Calculated properties

When zinc-blende Si₀.₅Ge₀.₅ (space group F-43m) (-1.6% (001) biaxial strain) is calculated with PBEsol, the strain energy per atom is 5.386 meV/atom and the ⟨σ_∥⟩ (tension positive) is -2.534 GPa.

We ran PBE on WMo₂Ru (space group Fm-3m) and found that its V/N is 15 A^3/atom.

We ran PBEsol on α-quartz BeF2 (space group P3121) and found that its V/N is 11 A^3/atom. As measured, it has a volume of 11.21 Å³/atom (100 K, diffraction).

We ran GFN1-xTB (tight binding) on α-Sn (space group Fd-3m) (at a pressure of 2 GPa) and found that its V/N is 33 A^3/atom. In the lab, Sn (Fd-3m) at ambient pressure shows a volume of 34.19 Å³/atom (diffraction).

We ran PET-OMAD-S (machine-learned potential) on ZnTe (space group F-43m) (at a pressure of 2 GPa) and found that its bulk modulus B is 58 GPa. In the lab, ZnTe (F-43m) at ambient pressure shows a bulk modulus of 52 GPa.

When CaMg₂As₂ (space group P-3m1) (+0.75% (0001) biaxial strain) is calculated with PBEsol, the lattice strain Δd/d_0 of the (0001) planes is -0.463 %.

We ran PBEsol on ordered Sn₀.₂₅Si₀.₇₅C (space group P-43m) and found that its calculated density is 4.505 g/cm³, its average nearest-neighbor distance is 1.939 Å, its lattice parameter a is 4.523 Å, its average distance between Si and its 4 nearest neighbours is 1.915 Å and its average distance between Sn and its 4 nearest neighbours is 2.104 Å.

When C15 HfNi₂ (space group Fd-3m) is calculated with PBEsol, the bulk modulus B is 197 GPa.

We ran PBEsol on TiVRu₂ (space group Fm-3m) and found that its V/N is 14 A^3/atom.

When B₂NP (space group Amm2) (uniaxially strained by -1.5% along [100]) is calculated with GW (G₀W₀@PBEsol), the theoretical minimum direct band gap is 2.015 eV.

When MgZn2-type BaMg₂ is calculated with PET-OMAD-S (machine-learned potential), the G_VRH is 10.33 GPa, the VRH-averaged elastic modulus E is 26.54 GPa, the elastic modulus C11 is 33.77 GPa, the elastic modulus C12 is 13.98 GPa, the elastic modulus C13 is 13.72 GPa and the elastic modulus C33 is 34.86 GPa.

When CsCl-type RuGa is calculated with PBE, the V/N is 14 A^3/atom. Experimentally, it has a volume of 13.64 Å³/atom (diffraction).

When InBN₂ (space group P-4m2) is calculated with PBEsol, the Debye temperature from elastic constants is 650.8 K.

We ran PET-OMAD-S (machine-learned potential) on ordered CdTe₀.₂₅S₀.₇₅ (space group Cm) and found that its transverse wave speed c_T in a polycrystalline solid is 1.727 km s⁻¹ and its Debye temperature from elastic constants is 193.4 K.

When LiBGeO4 (space group I-4) (-0.8% biaxial strain in the (001) plane) is calculated with PET-OMat-S (machine-learned potential), the κ_l,avg (300 K) is 18.71 W/mK, the lattice thermal conductivity κ_⊥ (normal to c) at 300 K is 18.06 W/mK, the phonon thermal conductivity along the c-axis at 300 K is 20.03 W/mK and the average lattice thermal conductivity of the isotopically pure crystal at 300 K is 19.49 W/mK.

When B₂AlPSb₂ (space group I-4m2) is calculated with PBEsol, the bulk modulus B is 89 GPa.